- triclinic C16H11N3 (P-1, no. 2), at 4 GPa: rVV10 (remark: doubtful: the cell isn't fully relaxed) theoretical minimum direct energy gap 1.443 eV
- orthorhombic CFN (Imm2, no. 44), at 1 GPa: rVV10 hole effective mass (harmonic mean over directions) 2.821 mₑ
- triclinic C42H24N16O2 (P-1, no. 2): r2SCAN+rVV10 (remark: doubtful: the cell isn't fully relaxed) enthalpy of formation 0.07 eV/atom
- triclinic Cr2VNb2N5 (P1, no. 1), ordered P1 structure: GGA-PBEsol (remark: doubtful) volume per atom 9.4 Å^3/atom
- Sc4Au4Te7Se (R3m): HSE theoretical band-gap energy 0.68 eV
- CaRh3Ge2 (P6/mmm), -1% uniaxial strain along [0001]: rSCAN theoretical band-gap energy 0.00 eV
- α-SnS (Pnma), -0.8% biaxial strain in the (001) plane: HSE theoretical minimum direct energy gap 1.747 eV; vs experimental value: unstrained SnS (alpha-SnS, orthorhombic Pnma): smallest direct gap 1.3 eV (single crystal, 300 K, spectroscopic ellipsometry)
- K5AgO2Te (P4/mmm): GGA-PBEsol elastic modulus C13 15.26 GPa, elastic modulus C33 52.61 GPa, elastic modulus C44 7.67 GPa, ν_VRH 0.298, polycrystalline longitudinal sound velocity 3.651 km/s, transverse elastic wave velocity in the polycrystal 1.959 km/s
- rhombohedral KNaLiCu3P2 (R3m, no. 160): PET-MAD-S 1.6+D3(BJ) (machine-learned potential) (remark: without LO-TO splitting) highest Γ-point phonon frequency 400 cm^-1
- ZnN6 (C2), at 4 GPa: r²SCAN (remark: doubtful) electron effective mass 0.98 mₑ
- monoclinic Rb2Ga2As2O (C2/m, no. 12): r²SCAN median of the energy distribution of optical transitions 4.688 eV
- trigonal Sr2CoZnO2Se2 (P3m1, no. 156): MACE-MPA-0 (machine-learned potential) min. optical phonon freq. at Γ (imag. as negative) 54.86 cm^-1
- tetragonal Sr4Ir4Ga2SiGe (I4mm, no. 107), under uniaxial strain of -1.2% in the [100] direction: PET-OMAD-S (machine-learned potential) strain energy 1.278 meV per atom, uniaxial stress σ (positive in tension) -1.589 GPa
- Sr2Os4GeP3 (Amm2), at 12 GPa: r²SCAN unit-cell parameter a 5.773 Å, lattice parameter b 5.773 Å, unit-cell edge length c 9.931 Å, mass per unit volume 11.05 g/cm3, nearest-neighbor distance averaged over all atoms 2.484 Å, minimum first-shell coordination distance d_min of Os 2.305 Å
- rhombohedral CaSn2Bi2 (R-3m, no. 166), (10-10)-plane biaxial strain: -3%, cell clamped out of plane: HSE D(E) averaged from about 0.2 eV below to about 0.2 eV above E_F 0.061 states/eV per atom, strain energy 17.26 meV per atom, mean in-plane stress σ_∥ (positive = tensile) -3.088 GPa
- Mg3Cd2Zn3O8 (Cm), at 12 GPa: GGA-PBEsol volume per atom 11.9 Å^3/atom
- hexagonal BaS (P6_3/mmc, no. 194), strained +4.5% in shear between [0001] and [11-20]: GGA-PBEsol strain energy 5.272 meV per atom, shear stress component 1.191 GPa
- PtCu6Pb (P-6m2): WC (remark: doubtful: the k-mesh, or the interpolation on it, may be too coarse) D(E) averaged from about 0.2 eV below to about 0.2 eV above E_F 0.248 states/eV per atom
- cubic Ba2IrZnO6 (Fm-3m, no. 225): MS1 magnetic moment per atom 0.30 μB per atom
- trigonal Ti3VSi2N2 (P-3m1, no. 164): GGA-PBEsol enthalpy of formation -1.27 eV/atom
- tetragonal Li2MnSiSe4 (I-42m, no. 121): r2SCANh magnetic moment per atom 0.62 μB per atom
- cubic Ba2UCoS6 (Fm-3m, no. 225): SevenNet-l3i5 (machine-learned potential) volume per atom 23.3 Å^3/atom
- tetragonal MnAl2 (P4/mmm, no. 123): r²SCAN D(E) averaged from about 0.4 eV below to about 0.4 eV above E_F 0.481 states/eV per atom, spin polarization near the Fermi level -32.91 %, largest local spin magnetic moment μ_spin 2.278 μ_B
- monoclinic Sn3Ge3Se2Te4 (Cm, no. 8): rev-vdW-DF2 (remark: doubtful) electron effective mass 0.26 mₑ